Computed values

Formula; Space group; System; measured; Method; Remark; Result
TiSi₃O₈; C2/m; -; -; r2SCAN meta-GGA; -; volume 8.4 Å³/atom
2H-SiC; P63mc; +1.5% biaxial strain in the (0001) plane; unstrained SiC (2H, P63mc): band gap 3.2 eV; GW (G0W0 from PBE); -; calculated band gap 3.24 eV
In₂AgNaS₄; C2/m; at a pressure of 1 GPa; -; DFT (PBEsol); -; "lattice constant a 14.52 Å; lattice constant b 3.747 Å; lattice constant c 6.438 Å; density 5.114 g/cm³; mean distance to the nearest neighbour 2.648 Å"
SnGeC14; P-4m2; +1% biaxial strain in the (001) plane; -; HSE06 hybrid DFT; -; calculated smallest direct gap 2.754 eV
aluminium oxide; R3m; -; -; PBE+D3(BJ); doubtful: it includes the strain energy of another functional's geometry; energy relative to the C2/m structure 72.33 meV/atom
GaB₃N₂As₂; Pmm2; -; -; DFT-LDA; doubtful: it includes the strain energy of another functional's geometry; energy of formation -0.02 eV/atom
Zr₂CN; R-3m; biaxial ε∥ = +3%, (0001) plane; -; DFT (PBEsol); -; volume 12.8 Å³/atom
fcc cobalt metal; -; -; "C12 160 GPa (298 K), C44 92 GPa (298 K), Poisson's ratio 0.337 (β (fcc), 298 K); Co (P63/mmc): longitudinal speed of sound 5.88 km/s (293 K), transverse speed of sound 3000 m/s, or 3 km/s; Co (cubic close-packed (fcc), nanocrystalline, Fm-3m): ordered moment 1.8 μB (film, 21.6 nm, for Co, 300 K, SQUID magnetometry)"; DFT (PBE); -; "elastic constant C12 174.0 GPa; elastic constant C44 146.8 GPa; largest spin moment on one atom 1.688 μB; Poisson's ratio (Hill average) 0.293; longitudinal speed of sound in a polycrystal 6.245 km/s; transverse speed of sound in a polycrystal 3.377 km/s"